DFT results

With PBEsol, we obtain for cubic Co2 Ta1 (Fd-3m, #227) (-4.5% axial strain in the [111] direction) a volume of 12.0 Å³ per atom. When unstrained Co2 Ta1 (Fd-3m) is measured, the volume is 12.59 Å³/atom (diffraction).